compound	space group	functional	volume [Å³/atom]	measured
La3Pt4	I-43d	PBE	24.6	-
MnIr2Ga4	I4_1/a	r2SCAN	16.5	-
PmAuSb	P6_3/mmc	r2SCAN	25.6	-
MnNi4P	Pmn2_1	r2SCAN	11.2	-
Bi2GeO5	Cmc2_1	PBE	15.2	volume 14.46 Å³/atom (diffraction)
RbScS2	R-3m	r²SCAN+rVV10	24.0	volume 23.98 Å³/atom (293 K, diffraction)
cubic potassium hexafluorochromate(IV)	-	r²SCAN+U	15.0	-
YMg2Co2	Cmcm	r2SCAN	19.3	-
MgMnFeAs2	P-4m2	r2SCAN	20.8	-
Lu2Pd4TlBi	P4/mmm	r2SCAN	19.4	-
LiRhSn4	I4/mcm	PBE	21.5	volume 20.55 Å³/atom (diffraction)
CaAu2Si2	I4/mmm	r2SCAN	18.9	volume 18.70 Å³/atom (diffraction)
Ra2CrTaO6	Fm-3m	r²SCAN+U	13.6	-
MgVN2	R-3m	r2SCAN	9.2	-
BaAuP	P6_3/mmc	HSE06	25.6	-
Mn3ReO6	R3	r2SCAN	11.0	-
Sb4As2Te3	P-3m1	r²SCAN+rVV10	29.4	-
SrPt3B2	P6/mmm	r2SCAN	14.5	-
MgNiFeO4	Imma	r²SCAN+U	10.1	-
MgV2O6	C2/m	r2SCAN	25.6	-
FeRhAs	Pnma	PBE	13.6	-
PbBi2S4	R-3m	r2SCAN	27.1	PbBi2S4 (Pnma): volume 25.19 Å³/atom (diffraction)
TbMnMoO6	C2/m	r²SCAN+U	11.7	-
Rb2PtAs2	Cmcm	r²SCAN+rVV10	29.9	-